Computed values

DFT-PBEsol gives the (11-20) surface of GaAlN2 [P3m1] (4.7 Å film) an EA of 3.90 eV.
DFT-HSE06 predicts that ThTe3 [P21/m] has a computed bandgap energy of 1.10 eV.
PBE+D3(BJ) predicts that a nanosheet of tetragonal SnCuO2 [P4mm, #99] (1 layer) has an E_vac − E_F of 5.08 eV.
As measured, Sc3BTl (Pm-3m) has a = 4.52 Å (diffraction). DFT-PBEsol gives cubic Sc3BTl [Pm-3m, #221] a unit-cell edge length a of 4.635 Å, a theoretical density of 5.838 g cm⁻³, a mean nearest-neighbour distance of 2.509 Å and an average distance d_avg from Tl to the 12 nearest atoms of 3.277 Å.
DFT (LDA) predicts that hexagonal MgScPtSi [P6_3mc, #186] (remark: doubtful: it includes the strain energy of another functional's geometry) has a ΔE_f of -0.80 eV atom⁻¹.
PBE+D3(BJ) gives a neutral vacancy on the gallium sublattice (VGa) (site 7 of 8) in trigonal ordered GaTe0.125Se0.875 [P3m1, #156] (48-atom cell) a computed HOMO-LUMO gap of 0.000 eV.
DFT-PBE predicts that a neutral vacancy on the tellurium sublattice (VTe) (next to 4 Hf) in a sheet of hafnium tritelluride (32-atom cell, Hf-rich) (remark: doubtful: it includes the strain energy of another functional's geometry) has an E_form of 1.33 eV.
DFT-PBE gives tetragonal gallium bismide [P4/nmm, #129] a volume per atom of 27.6 Å^3/atom.
HSE06@PBE gives trigonal ordered In0.75Ga0.25Se [P3m1, #156] a computed largest eigenvalue gap in the neighborhood of the Fermi level of 0.868 eV and a computed HOMO-LUMO gap of 0.868 eV.
DFT-r2SCAN gives orthorhombic ordered Zr0.25Ti0.75Si [Pmmm, #47] a computed bandgap energy of 0.00 eV.
BLYP predicts that the (100) surface plane of tetragonal LiSc [P4/nmm, #129] (8.0 Å film) (remark: doubtful: it includes the strain energy of another functional's geometry) has a specific surface energy of 0.77 J/m².
PET-OMat-S (machine-learned potential) gives AgCuAs2S2 [Pmn21] a bulk modulus B_0 of 56 GPa.
DFT-PBE gives the (100) surface plane of orthorhombic NbVO5 [Pmn2_1, #31] (5.6 Å film) an EA of 5.07 eV.
revPBE predicts that the (100) surface plane of monoclinic AlGaO3 (15.7 Å film) (remark: doubtful: it includes the strain energy of another functional's geometry) has a specific surface energy of 0.68 J/m².
DFT (LDA) gives TaCr4NbC6 [Pmmm] (remark: doubtful: it includes the strain energy of another functional's geometry) an energy of mixing ΔE_mix (reference states: Ta5NbC6 and Cr5NbC6, both in space group Pmmm) of 37.55 meV per atom.
r2SCAN+D3(BJ) gives a nanosheet of tetragonal anhydrous lithium hydroxide [P4/nmm, #129] (4 layers) an out-of-plane distance between the outermost atoms of 16.03 Å and a mean spacing of neighbouring layers of 4.139 Å.